First-principles data

Task: estimate the DFT (PBE) result for Sc3Zr(BO3)4 (space group R32).
Answer: E_f -2.84 eV atom⁻¹

Task: estimate the r²SCANh result for BeHF (space group Pna2₁, #33).
Answer: E_f -1.77 eV atom⁻¹

Q: What does r²SCAN+rVV10 give for Ba2AuBi (space group Fm-3m) (no spin)?
A: The E_f is -1.03 eV atom⁻¹.

Q: What does r²SCAN+rVV10 give for CaSiO(OH)₃Cl (space group P3, #143)?
A: The E_f is -2.03 eV atom⁻¹.

Task: estimate the hybrid DFT (HSE06) result for CsAlO₂ (space group Fd-3m, #227).
Answer: E_f -2.59 eV atom⁻¹

Q: What does DFT (PBE) give for LiCa2Ag (space group Fm-3m)?
A: The E_f is -0.16 eV atom⁻¹.

Task: estimate the r²SCANh result for SrAcCuH₆ (space group Cm, #8).
Answer: E_f -0.53 eV atom⁻¹

Task: estimate the DFT (r2SCAN) result for Rb₅Br₇ (space group P2/m, #10).
Answer: E_f -1.67 eV atom⁻¹

Q: What does DFT (r2SCAN) give for Co2MnSe4 (space group Fd-3m)?
A: The E_f is -0.48 eV atom⁻¹.

Task: estimate the DFT (r2SCAN) result for OsP₄ (space group P4₁2₁2, #92) (spin polarisation off).
Answer: E_f -0.45 eV atom⁻¹

Task: estimate the r²SCAN+rVV10 result for Rb₃Y₃Te₂S₄ (space group P-3m1, #164).
Answer: E_f -1.97 eV atom⁻¹

Task: estimate the DFT (PBE) result for NaYPt (space group F-43m, #216).
Answer: E_f -0.53 eV atom⁻¹

Q: What does DFT (r2SCAN) give for Be₃ScN₃ (space group P6₃/mmc, #194)?
A: The E_f is -1.41 eV atom⁻¹.

Q: What does DFT (r2SCAN) give for PtO₂ (space group C2/m, #12)?
A: The E_f is -0.60 eV atom⁻¹.
Measurements on PtO2 (phase not stated) find a formation enthalpy of -0.46287 eV/atom (298 K).

Task: estimate the r²SCAN+rVV10 result for Hg₃TiS₂F₆ (space group P-3m1, #164).
Answer: E_f -2.08 eV atom⁻¹

Task: estimate the DFT (r2SCAN) result for CaSiB₃ (space group P4/mbm, #127).
Answer: E_f -0.41 eV atom⁻¹

Q: What does DFT (PBE) give for TiReB₄ (space group P6₃mc, #186)?
A: The E_f is -0.49 eV atom⁻¹.

Task: estimate the hybrid DFT (HSE06) result for Rb₂TiVF₆ (space group C2/m, #12).
Answer: E_f -3.05 eV atom⁻¹

Task: estimate the DFT (r2SCAN) result for monoclinic LiMnO₂ (space group C2/m, #12).
Answer: E_f -2.19 eV atom⁻¹
As measured, LiMnO2 (Pmmn) has a formation enthalpy of -839.4 kJ/mol, or -2.175 eV/atom (powder, 300 K).

Q: What does DFT (PBE) give for Y₅Sc₂B₁₃ (space group Pm, #6)?
A: The E_f is -0.55 eV atom⁻¹.

Task: estimate the DFT (PBE) result for Ba2MgCdGe2 (space group Pmc21).
Answer: E_f -0.50 eV atom⁻¹

Task: estimate the DFT (r2SCAN) result for SrMgPd₃Si (space group P-6m2, #187).
Answer: E_f -0.70 eV atom⁻¹

Q: What does DFT (r2SCAN) give for Na₅Li(O₂)₃ (space group P-6m2, #187)?
A: The E_f is -1.22 eV atom⁻¹.

Q: What does DFT (r2SCAN) give for Tl₂PtCl₆ (space group Fm-3m, #225)?
A: The E_f is -0.99 eV atom⁻¹.

Q: What does DFT (PBE) give for Ta3W2Al3 (space group P63/mcm)?
A: The E_f is -0.12 eV atom⁻¹.

Q: What does r²SCAN+U give for NaMn₂CrO₆ (space group P6₃/mcm, #193)?
A: The E_f is -2.04 eV atom⁻¹.

Task: estimate the DFT (r2SCAN) result for Cu₂ZnTiSe₄ (space group I-4, #82).
Answer: E_f -0.72 eV atom⁻¹

Task: estimate the DFT (PBE) result for Cs2TlI3 (space group Cmc21).
Answer: E_f -1.23 eV atom⁻¹

Task: estimate the DFT (r2SCAN) result for PbLu₂O₄ (space group Pnma, #62).
Answer: E_f -3.04 eV atom⁻¹

Task: estimate the DFT (r2SCAN) result for Li₅Mn₃N₄ (space group P-42m, #111).
Answer: E_f -0.56 eV atom⁻¹

Task: estimate the DFT (r2SCAN) result for LiDySb₂ (space group P4/nmm, #129).
Answer: E_f -0.92 eV atom⁻¹

Q: What does DFT (PBE) give for CdSe₂O₅ (space group C2/c, #15)?
A: The E_f is -0.89 eV atom⁻¹.
As measured, CdSe2O5 (phase not stated) has a formation enthalpy of -827.7 kJ/mol, or -1.072 eV/atom (298 K, approximate, derived from dissolution enthalpy, acid solution calorimetry).